Calculated properties

Q: What does PET-OMat-S (machine-learned potential) give for NbVTaCN2 in #38 (+1.5% biaxial strain in the (010) plane)?
A: The V/N is 11.2 Å³/atom.

Q: What does GFN1-xTB (tight binding) give for Al6P5N in #157?
A: The V/N is 19.8 Å³/atom.

Q: What does PET-MAD-S 1.6+D3(BJ) (machine-learned potential) give for β-InI3 (+1.5% biaxial strain in the (001) plane)?
A: The V/N is 43.6 Å³/atom.

Task: estimate the DFT-PBE result for FeCo in #187 (remark: doubtful).
Answer: V/N 10.3 Å³/atom
Experimentally, FeCo (Pm-3m) has a volume of 11.66 Å³/atom (diffraction).

Q: What does GFN1-xTB (tight binding) give for C5Si7 in #156 (remark: doubtful: it relaxed to a cell whose proportions differ from the given one's by over 8%)?
A: The V/N is 13.4 Å³/atom.

Q: What does PET-OMat-S (machine-learned potential) give for Zr2Rh in I4/mcm (-0.75% biaxial strain in the (001) plane)?
A: The V/N is 20.0 Å³/atom.

Task: estimate the rev-vdW-DF2 result for 3R-MoSe2 in #160 (+0.75% biaxial strain in the (0001) plane).
Answer: V/N 21.3 Å³/atom

Q: What does BLYP give for Ti in #225?
A: The V/N is 17.8 Å³/atom.
In the lab, Ti (P63/mmc) shows a volume of 17.64 Å³/atom (diffraction).

Task: estimate the DFT-r2SCAN result for Pt in #225 (at 3 GPa).
Answer: V/N 15.2 Å³/atom
Experimentally, Pt (Fm-3m) at ambient pressure has a volume of 15.09 Å³/atom (diffraction).

Q: What does DFT (LDA) give for LiGaO2 in P63/mmc?
A: The V/N is 10.5 Å³/atom.
In the lab, LiGaO2 (Pna21) shows a volume of 10.75 Å³/atom (diffraction).

Task: estimate the rigid-ion Morse (force field) result for Zn5MgO6 in #8 (+2.4% biaxial strain in the (001) plane).
Answer: V/N 11.8 Å³/atom

Task: estimate the PET-OMAD-S (machine-learned potential) result for ZrTiVN3 in P3m1 (-1.6% uniaxial strain along [1-100]).
Answer: V/N 9.8 Å³/atom